Calculated properties

crystal	space group	case	functional	result	observed
LiGeTaO5	No. 14	-	r²SCAN+rVV10	V/N 12.7 Å³/atom	volume 12.50 Å³/atom (173 K, diffraction)
PtSi2	Pnnm	-	r2SCAN	K0 161 GPa	-
BaSr3Sb4Se8F4	No. 1	-	r2SCAN	ion-clamped dielectric constant (r²SCAN) 7.46	-
NiAs-type magnesium polonide(11-24)	-	-	r²SCAN+rVV10	surface energy per unit area 0.46 J m⁻²	-
Ag3Sn5P6	I-43m	temperature: 300	r2SCAN	κL,c(300 K) from DFT (r2SCAN) + phonon BTE 0.58 W m⁻¹ K⁻¹	-
K3Bi2InS6	No. 164	-	r²SCAN+rVV10	K0 47 GPa	-
Bi14O20(SO4)	Cm	-	HSE06, of the electrons alone, at long wavelengths	linear birefringence 0.016; refractive index 2.128	-
Re2B3(10-14)	No. 166	-	r²SCAN+rVV10	surface energy per unit area 3.41 J m⁻²	-
Zr2Ru4SnGe	P4/mmm	-	r²SCAN+rVV10	E_form -0.66 eV atom⁻¹	-
Ba2Sc2SnS6(1-10)	No. 2	-	r2SCAN	surface energy per unit area 0.48 J m⁻²	-
SnMo2O8	No. 14	-	vdW-DF3-opt2	E_form -1.96 eV atom⁻¹	-
ReAlSi	I4mm	temperature: 300, grain: 20	Boltzmann equation in r²SCAN+rVV10	average κL at 300 K (BTE, r2SCAN) 25.04 W m⁻¹ K⁻¹; minimum over directions of the lattice thermal conductivity κl at 300 K from r2SCAN Boltzmann transport 23.93 W m⁻¹ K⁻¹; lattice thermal conductivity anisotropy ratio κ_max/κ_min at 300 K (BTE, r2SCAN) 1.07; average relative linewidth ⟨Γ/ω⟩ at 300 K from the r2SCAN phonon Boltzmann equation 0.60 %; off-diagonal share of the lattice thermal conductivity at 300 K from r2SCAN Boltzmann transport 0.28 %; r²SCAN+rVV10 κl,avg at T = 300 K and grain size d = 20 nm 7.46 W m⁻¹ K⁻¹	-
Bi4Ti3O12 (bismuth titanate)	No. 148	-	r²SCAN+U	G 82 GPa; elastic modulus (E) 210 GPa	-
half-Heusler NbIrGe	-	-	r²SCAN+rVV10	G 85 GPa; elastic modulus (E) 225 GPa	-
Ti2In5	No. 127	-	r2SCAN	K0 80 GPa	-
HfZrAl5Si	No. 25	spin-orbit: if heavy	Ziman's formula (on r²SCAN's electron-phonon coupling, with PBEsol's spin-orbit correction)	r2SCAN phonon-limited temperature coefficient of resistivity α at 300 K with any correction for spin-orbit coupling 0.399 % per K	-
K2Se5	C2/m	gap: HSE06, wavelength: 589, thickness: 100	r²SCAN with independent particles and HSE06's gap, at long wavelengths	long-wavelength refractive index (IPA) 3.08; IPA birefringence Δn(0) in the static limit 0.453	-
CuNb2O6 (copper niobate)	No. 23	-	r²SCAN+U	crystallographic density Dx 5.36 g/cm^3	CuNb2O6 (phase not stated): density 5.6 g/cm³
Cu2MgHfO4	No. 58	-	r²SCAN+U	crystallographic density Dx 6.53 g/cm^3; ΔE vs. competing phases 46 meV/atom	-
CuTiO3	Cc	-	r²SCAN+U	G 58 GPa; elastic modulus (E) 156 GPa	-
Ni3CdGaGe	No. 187	spin-orbit: if heavy	r2SCAN	300 K resistivity of 8-nm-wide square nanowires from r2SCAN, corrected for spin-orbit interaction where applicable 9.9 μΩ-cm	-
SrLa2Ta2O3N4	No. 36	-	rev-vdW-DF2	V/N 14.2 Å³/atom	-
Rb4ZnGa12Sb4P6	No. 217	temperature: 300	r2SCAN	highest principal lattice thermal conductivity (LTC) at 300 K from an r2SCAN phonon BTE calculation 2.33 W m⁻¹ K⁻¹; four-phonon scattering rate of heat-carrying phonons normalized to their total rate at 300 K (Boltzmann equation, r2SCAN functional) 6.4 %; phonon mean-free-path at a normalised accumulated thermal conductivity of 0.5 at 300 K (Peierls–Boltzmann equation, r²SCAN) 71.8 nm; κ_lat along the a axis at 300 K from the phonon Boltzmann equation in r2SCAN 2.33 W m⁻¹ K⁻¹; κL along b at 300 K (r2SCAN, phonon BTE) 2.33 W m⁻¹ K⁻¹; κL,c(300 K) from DFT (r2SCAN) + phonon BTE 2.33 W m⁻¹ K⁻¹	-
K4Tl4Al6Si6O24ClF	P23	-	r2SCAN	V/N 17.3 Å³/atom	-
Sr2Al2HfGeB2O12	No. 147	temperature: 300	Boltzmann equation in PET-MAD, on a structure that the potential relaxed and DFT didn't	off-diagonal fraction κOD/κL at 300 K (phonon Boltzmann transport, MLFF) 15.37 %; 4-phonon scattering normalised by total scattering for heat-transporting modes at 300 K (phonon Boltzmann equation, MLFF) 13.9 %; phonon mean free path at 50% cumulative lattice thermal conductivity at 300 K (BTE, machine-learning potential) 6.2 nm; phonon thermal conductivity along a at 300 K from the BTE with MLIP force constants 3.84 W m⁻¹ K⁻¹; lattice thermal conductivity along the b axis at 300 K from the Boltzmann transport equation with a machine-learning potential 3.84 W m⁻¹ K⁻¹; c-axis phonon thermal conductivity κph at T = 300 K (Boltzmann transport equation, MLFF) 1.37 W m⁻¹ K⁻¹	-
HgBe3Te4	No. 121	-	HSEsol	calculated bandgap energy 1.89 eV	-
SrLaMnNbO6	No. 7	-	r²SCAN+U	E_form -3.20 eV atom⁻¹	-
YBi6S4	R-3m	-	Meep, on r²SCAN	wire-grid extinction ratio (ER) at λ = 365 nm 39.8 dB; wire-grid polarizer transmittance at 365 nm 63 %	-
K2AgAu2	No. 71	spin-orbit: if heavy	the Boltzmann equation for a metal (r²SCAN, scaled by Ziman's formula, with PBEsol's spin-orbit correction)	phonon-limited resistivity at 77 K from the Ziman formula (r2SCAN, including any spin-orbit correction) 2.80 μΩ-cm	-
BaSrHgGe	No. 129	-	r2SCAN	highest principal lattice thermal conductivity (LTC) at 300 K from an r2SCAN phonon BTE calculation 0.68 W m⁻¹ K⁻¹	-
AlBPN	No. 160	-	HSE06	calculated minimum direct band gap 2.57 eV	-
Fe2Ga3N5	No. 119	temperature: 300	Boltzmann equation in r²SCAN	average relative linewidth ⟨Γ/ω⟩ at 300 K from the r2SCAN phonon Boltzmann equation 0.25 %; off-diagonal share of the lattice thermal conductivity at 300 K from r2SCAN Boltzmann transport 0.17 %	-